Simulation summary

| formula | space group | method | result | experiment |
|---|---|---|---|---|
| V2Ga2PtTe7 | P3m1, No. 156 | r2SCAN+D4 | formation energy -0.45 eV per atom | - |
| InBr3 | Fddd, No. 70 | r2SCAN | volume 32.6 Å³ per atom | InBr3 (C2/m): volume 30.33 Å³/atom (diffraction) |
| CsNa3Ga4Sb16 | Pm | r2SCAN+rVV10 | formation energy -0.22 eV per atom | - |
| TiNBr | P4/nmm | r2SCAN | net magnetic moment 0.00 μB per atom | - |